chalcopyrite CdGeAs2 (at 0.5 GPa) was studied in PBEsol+D3, where its atomic volume equals 24.1 Å³/atom.
delta3-MoN was studied in SOGGA, where its calculated band-gap energy equals 0.00 eV. When MoN (P63mc) is measured, the band gap is 0 eV (hexagonal, ordered, a metal, no gap).
Within GGA-PBEsol, orthorhombic Mn2Co3Si [Cmmm] is found to have a DOS near E_F (about ±0.4 eV) of 0.584 states/eV per atom, a spin polarization P close to the Fermi level of 68.88 % and a largest on-site spin moment of 2.902 Bohr magnetons.
Within Stillinger-Weber (force field), rhombohedral CdZn4S2Se3 [R3m] (remark: without LO-TO splitting) is found to have an ω_max(Γ) of 434 cm-1.
Within TPSS, ScTiHfN [P-3m1] (remark: doubtful: it includes the strain energy of another functional's geometry) is found to have an E_f of -0.93 eV/atom.
SrSnSe2 [Pmc21] was studied in GGA-PBEsol, where its G_VRH equals 19.54 GPa, its isotropic Young's modulus in the Voigt–Reuss–Hill (VRH) scheme equals 50.08 GPa, its energy relative to the Cm phase equals 8.31 meV atom⁻¹, its VRH Poisson's ratio equals 0.282, its longitudinal sound speed in the polycrystalline material equals 3.495 km/s and its polycrystalline transverse sound velocity equals 1.927 km/s.
hexagonal HgZnSSe [P6_3mc] was studied in vdW-DF-C09, where its hole conductivity effective mass (directional harmonic mean) equals 0.107 m₀.
Within r²SCAN, monoclinic YScFe2CGe2 [Cm] is found to have a DOS near E_F (about ±0.2 eV) of 0.522 states/eV per atom.
orthorhombic Ti2V2CN3 [Cmmm] was studied in GGA-PBEsol, where its atomic volume equals 9.0 Å³/atom.
triclinic Zn2Si2PSb2As [P1] was studied in HSE12, where its calculated band-gap energy equals 1.35 eV.
trigonal LiCu2F6 [P321] was studied in GGA-PBEsol, where its DOS near E_F (about ±0.2 eV) equals 0.459 states/eV per atom, its spin polarization P close to the Fermi level equals 8.34 % and its largest on-site spin moment equals 0.324 Bohr magnetons.
NiAs-type BaO [P63/mmc] (at 12 GPa) was studied in HSE, where its calculated band-gap energy equals 3.73 eV. Experimentally, BaO (Fm-3m) at ambient pressure has a band gap of 3.8 eV.
Within SevenNet-0 (machine-learned potential), TiMo2TaSi4 [Pmm2] (+2.4% biaxial strain in the (100) plane, other dimensions held) is found to have an energy relative to the unstrained structure of 27.25 meV atom⁻¹ and a mean biaxial stress (tension positive) of 10.97 GPa.
Within HSE06+D3, monoclinic C8H18As2O4 [C2/m] is found to have a length of lattice vector b of 6.926 Å, a unit-cell parameter c of 8.079 Å, a crystal density of 1.592 g/cm³, an average distance from each atom to its closest neighbor of 1.146 Å, a conventional unit-cell parameter β of 110.6 ° and a minimum first-shell coordination distance d_min of As of 1.516 Å.
Within r2SCAN+rVV10, rhombohedral C6H18Cr2N12 [R-3] (at 2 GPa) is found to have a largest on-site spin moment of 2.681 Bohr magnetons.
Within GGA-PBEsol, trigonal Ga4AlBN6 [P3m1] is found to have a conduction-band effective mass of 0.23 m₀.
Ru2Ir9Co [P4/mmm] (+2.4% biaxial strain in the (001) plane) was studied in LDA (VWN) (remark: doubtful), where its largest on-site spin moment equals 0.365 Bohr magnetons.
RhCo7 [Fm-3m] (+1.5% biaxial strain in the (001) plane) was studied in GGA-PBEsol, where its DOS near E_F (about ±0.2 eV) equals 1.259 states/eV per atom, its spin polarization P close to the Fermi level equals -60.75 %, its largest on-site spin moment equals 1.789 Bohr magnetons, its magnetocrystalline anisotropy K per atom (K > 0 for an easy axis) equals -0.045 meV atom⁻¹, its MAE per unit volume (positive for easy-axis anisotropy) equals -0.651 MJ/m³ and its M_orb for the most magnetic atomic species equals 0.074 Bohr magnetons.
Within HSEsol, trigonal Fe7SnAl4 [P-3m1] (remark: doubtful) is found to have an atomic volume of 13.3 Å³/atom.
Within rVV10, triclinic C9H8BrNO [P-1] is found to have an a-axis length of 7.407 Å, a length of lattice vector b of 7.450 Å, a unit-cell parameter c of 9.120 Å, a crystal density of 1.882 g/cm³ and an average distance from each atom to its closest neighbor of 1.191 Å. In the lab, it shows a = 7.471, b = 7.526, c = 9.411 Å (298 K, X-ray diffraction, on the paper's own axes).
Within SCC-DFTB+LJ (tight binding), monoclinic C20H14S2 [P2_1/c] (at 3 GPa) (remark: doubtful) is found to have a hole conductivity effective mass (directional harmonic mean) of 5.008 m₀.
Within SCAN, Ti3Si5C8 [P3m1] (on the lattice of Zr3Si5C8) is found to have a hole conductivity effective mass (directional harmonic mean) of 0.631 m₀.
monoclinic Zr2Pt2Se5Te3 [Pm] (-1.6% uniaxial strain along [100]) was studied in DFT-LDA, where its DOS near E_F (about ±0.4 eV) equals 0.282 states/eV per atom.
cubic Sc2PdAg [Fm-3m] was studied in r²SCAN, where its E_f equals -0.60 eV/atom.